Computed values

Mg5CdTeS2Se3 (space group Pmm2) / r2SCAN meta-GGA / calculated bandgap energy 0.83 eV
L12 LaPb₃ / r2SCAN meta-GGA / V/N 30.3 Å³ per atom; vs observed: volume = 30.16 Å³/atom (diffraction)